Computed values

At the r2SCAN level, AgGa3Mg6 (P2_1/m, #11) shows an energy of formation of -0.12 eV/atom.

According to rev-vdW-DF2, β-GaSe (P6_3/mmc, #194) has an energy of formation of -0.56 eV/atom. In the lab, GaSe (phase not stated) shows a formation enthalpy of -161.2 kJ/mol.

According to r2SCAN+rVV10, MgP2 (Pna2_1, #33) has an energy of formation of -0.46 eV/atom.

At the r2SCAN level, GaSiTe (P-3m1) shows an energy of formation of -0.26 eV/atom.

According to r2SCAN+U, Nd8Cr7OsO24 (P-1) has an energy of formation of -3.03 eV/atom.

At the r2SCAN level, Al3Hf2Zn3 (Pmmm, #47) shows an energy of formation of -0.40 eV/atom. In the lab, Al3Hf2Zn3 (alloy, Pm-3m) shows a formation enthalpy of -360.8 kJ/mol (300 K, direct drop calorimetry).

At the r2SCAN+rVV10 level, N11Sc3Si6 (P4bm, #100) shows an energy of formation of -1.47 eV/atom.

According to HSE06+D3, Ho2O2Te (I4/mmm, #139) has an energy of formation of -3.26 eV/atom.

According to LDA, HfZr (P-6m2, #187) has an energy of formation of 0.01 eV/atom.

At the r2SCAN level, GdTe2 (P4/nmm) shows an energy of formation of -1.37 eV/atom.

According to r2SCAN+rVV10, GeSc5Te4 (I4/m, #87) has an energy of formation of -1.29 eV/atom.

At the r2SCAN+rVV10 level, Cu2GeSTe2 (Cc, #9) shows an energy of formation of -0.15 eV/atom.

At the r2SCAN level, ScFe3Co8Ga4 (R-3m) shows an energy of formation of -0.25 eV/atom.

At the r2SCAN level, CsCl-type LaTl (Pm-3m, #221) shows an energy of formation of -0.54 eV/atom.

At the r2SCAN level, SrAcRh (Pnma) shows an energy of formation of -0.40 eV/atom.

According to r2SCAN+rVV10, YAsTe (Pnma) has an energy of formation of -1.39 eV/atom.